trigonal AuBiS$_2$ (space group P3m1) was studied in HSE06+D3(BJ), where its theoretical band gap E$_g$ equals 0.0 eV.

1T-SnSe$_2$ (+1.5% uniaxial strain along [1-100]) was studied in SevenNet-0+D3(BJ) (machine-learned potential), where its ΔE vs. the undeformed cell equals 1.028 meV atom⁻¹ and its uniaxial normal stress (compression negative) equals 0.884 GPa.

TiSiO4 (space group F-43m) was studied in SCAN, where its electron band mass equals 3.92 m0.

orthorhombic InS (space group Pnnm) (started as P21/c) was studied in LDA (remark: doubtful: it relaxed to a cell whose proportions differ from the given one's by over 8%), where its V/N equals 22 Å³/atom. In the lab, InS (Pnnm) shows a volume of 23.29 Å³/atom (diffraction).

Within PBEsol, monoclinic NaVO$_2$ (space group C2/m) is found to have an E$_{form}$ of -2.1 eV per atom.

Within MACE-MPA-0 (machine-learned potential), cubic Cu$_2$AgSn (space group Fm$\bar{3}$m) (+2.25% biaxial strain in the (001) plane) is found to have a ΔE vs. the undeformed cell of -0.258 meV atom⁻¹ and a mean in-plane normal stress in the tension-positive convention of 0.003 GPa.

Within PET-OMat-S (machine-learned potential), a two-dimensional crystal of InSbTe$_3$ (+0.75% biaxial strain in its plane) is found to have a ΔE vs. the undeformed cell of 0.817 meV atom⁻¹ and a mean normal membrane stress (tension positive) of 0.537 N/m.

orthorhombic AgAuS (space group Cmcm) was studied in PBE+D3(BJ), where its hole effective mass (harmonic mean over directions) equals 0.129 m0, its VRH shear modulus G equals 13.61 GPa, its Young's modulus (Voigt–Reuss–Hill average) equals 36.99 GPa, its Poisson's ratio (Hill) equals 0.359 and its polycrystalline P-wave velocity equals 2.557 km s⁻¹.

monoclinic PtNiCu$_2$ (space group C2/m) was studied in EAM (force field), where its VRH shear modulus G equals 60.97 GPa, its Young's modulus (Voigt–Reuss–Hill average) equals 164.2 GPa, its Poisson's ratio (Hill) equals 0.347, its polycrystalline P-wave velocity equals 4.387 km s⁻¹, its transverse acoustic velocity v$_T$ in polycrystalline form equals 2.125 km s⁻¹ and its Debye temperature (elastic) equals 313.1 K.

Within revPBE, a two-dimensional crystal of ZrTe$_2$ (+1.5% biaxial strain in its plane) (remark: doubtful) is found to have a ΔE vs. the undeformed cell of 1.940 meV atom⁻¹.

Within HSE06@PBE, cubic K$_2$PtH$_6$ (space group Fm$\bar{3}$m) is found to have a theoretical lowest direct band-gap energy E$_{dir}$ of 5.122 eV.

Within PET-OMat-S (machine-learned potential), hexagonal LiAg$_2$ (space group P6/mmm) is found to have an E$_{form}$ of -0.1 eV per atom.

Within BLYP, tetragonal RbYTiO$_4$ (space group I4mm) (remark: doubtful) is found to have an electron band mass of 1.20 m0.

Within MS2, Li2ScAsS4 (space group C2/m) is found to have an E$_{form}$ of -1.3 eV per atom.

ZnSnO2 (space group P4/nmm) was studied in PBE+D3(BJ), where its lowest q = 0 optical phonon frequency ν$_{opt}$ (minus sign if imaginary) equals 15.22 1/cm.

Al4Se3S (space group P3m1) was studied in rev-vdW-DF2, where its electron band mass equals 0.56 m0.

Within PBE, orthorhombic MgSeO$_4$ (space group Cmcm) (+3% biaxial strain in the (001) plane) is found to have a cell length a of 5.665 angstrom, a unit cell dimension b of 8.592 angstrom, a unit-cell edge length c of 6.552 angstrom, a density of 3.484 g/cm³, an average distance from each atom to its closest neighbor of 1.738 angstrom and a distance from magnesium to the closest atom in its first coordination shell of 2.063 angstrom.

HfTiN2 (space group P4/mmm) (+1.6% uniaxial strain along [110]) was studied in PBEsol, where its cell length a equals 3.115 angstrom, its unit-cell edge length c equals 4.356 angstrom, its density equals 9.994 g/cm³, its average distance from each atom to its closest neighbor equals 2.178 angstrom, its distance from nitrogen to the closest atom in its first coordination shell equals 2.178 angstrom and its d$_{max}$ from N to its first coordination shell equals 2.223 angstrom.

Within r2SCAN, cubic Ba$_2$ZrPbO$_6$ (space group Fm$\bar{3}$m) (+1.5% biaxial strain in the (111) plane) (remark: doubtful) is found to have a hole effective mass (harmonic mean over directions) of 1.340 m0.

tetragonal CuSnO$_2$ (space group P4mm) was studied in PBE+D3(BJ), where its density equals 5.728 g/cm³, its average distance from each atom to its closest neighbor equals 2.029 angstrom, its cell length a equals 3.837 angstrom and its mean Cu-site bond distance (CN = 4) equals 1.950 angstrom.

Within MACE-MPA-0 (machine-learned potential), a two-dimensional crystal of MoSeTe (+4.8% biaxial strain in its plane) (remark: without LO-TO splitting) is found to have a highest optical phonon frequency at Γ of 276 1/cm.

Within PBEsol, orthorhombic WTi$_2$VO$_8$ (space group C222) (+1.2% uniaxial strain along [010]) is found to have a V/N of 11 Å³/atom.

high quartz (SiO$_2$) (+1.2% biaxial strain in the (0001) plane) was studied in PBE, where its ε$_s$ equals 5. In experiments on unstrained SiO2 (amorphous, vitreous silica), the static permittivity is 3.8 (293 K).

Within rigid-ion Morse (force field), orthorhombic TiSi$_2$O$_6$ (space group C222) (P2 order with 67% unlike pairs) is found to have a V/N of 15 Å³/atom.